Computed values

Calculations on the (010) surface of BaSrBi [Imm2] (5.3 Å film) with PBEsol yield a vacuum work function of 2.06 eV.
With revPBE, we obtain for ZrHf<sub>2</sub>C<sub>2</sub>N [C2, No. 5] a density of electronic states g(E) within roughly 0.4 eV on either side of the Fermi level of 0.197 states/eV per atom.
Calculations on Hf<sub>2</sub>CH [R-3m, No. 166] with SevenNet-l3i5 (machine-learned potential) yield a heat of formation of -0.69 eV per atom.
Calculations on CuInTe2 [I-42d] with PBE yield an average volume per atom of 31.3 Å³ per atom. As measured, it has a volume of 29.33 Å³/atom (diffraction).
With PBE, we obtain for the NiMg(110) surface [Pm-3m, No. 221] (10.6 Å film) a theoretical band gap of 0.00 eV.
With PBEsol, we obtain for a neutral C vacancy (next to 6 Nb) in HfNb3C4 [R-3m] (32-atom cell) a mean outward NN displacement Δr around the defect of 0.062 Å and a maximum change in position of a host atom of 0.068 Å.
Calculations on a film with its surfaces parallel to the (11-20) planes of BeZrB (about 8 Å thick (on the ordered crystal's own axes), with Ga for the outermost Be) with PBEsol yield a density of electronic states g(E) within roughly 0.2 eV on either side of the Fermi level of 0.498 states/eV per atom.
With SevenNet-0 (machine-learned potential), we obtain for Ba2FeTaO6 [P4/mmm] (remark: not the ground state) an average volume per atom of 13.9 Å³ per atom.
Calculations on InAlGaAs<sub>3</sub> [C222<sub>1</sub>, No. 20] with PBEsol yield an average volume per atom of 24.4 Å³ per atom.
With SCAN, we obtain for CaPbMo2O8 [I-4] (remark: doubtful: it includes the strain energy of another functional's geometry) a heat of formation of -2.40 eV per atom.
With PBE+D3(BJ), we obtain for a neutral Te-on-Se antisite (3-fold site) in Sb2SeTe2 [P1] (30-atom cell, from the pure elements) a defect formation energy of 0.24 eV.
With PBE+D3(BJ), we obtain for a sheet of Hf2TeSe3 [P-3m1] (1 layer) a cleavage energy E<sub>cl</sub> of 0.43 J/m^2.
Calculations on tellurium at the phosphorus position (Te<sub>P</sub>) in InB<sub>2</sub>P<sub>2</sub>As [I-4m2, No. 119] (1 in 10) with PBEsol yield a cell parameter a of 3.534 Å, a lattice parameter c of 15.95 Å, an average of the 2 shortest interatomic distances from the doping site of 2.403 Å and a ΔV<sub>atom</sub>/V<sub>atom</sub> of 2.879 %.
With PBEsol, we obtain for neutral titanium on the zirconium site (Ti<sub>Zr</sub>) in HfZrTiN<sub>3</sub> [P3m1, No. 156] (24-atom cell) a mean outward NN displacement Δr around the defect of -0.053 Å and a maximum change in position of a host atom of 0.064 Å.
Calculations on the LaSi<sub>2</sub>NbO<sub>8</sub>(100) surface [I-4m2, No. 119] (10.4 Å film) with HSE06@PBE yield a conduction band minimum below the vacuum level of 3.84 eV.
With HSEsol, we obtain for As substituting for Se (site 2 of 2) in SnSSe [C2] (1 in 8) a theoretical width of the largest electronic gap close to E<sub>F</sub> of 0.439 eV, a theoretical gap between the highest occupied and lowest unoccupied levels of 0.439 eV, a total magnetic moment per cell of 1 μB and a maximum site-projected spin moment of 0.294 μB. Experimentally, SnSSe (alloy, P-3m1) has a band gap of 1.59 eV (nanostructure, diffuse reflectance).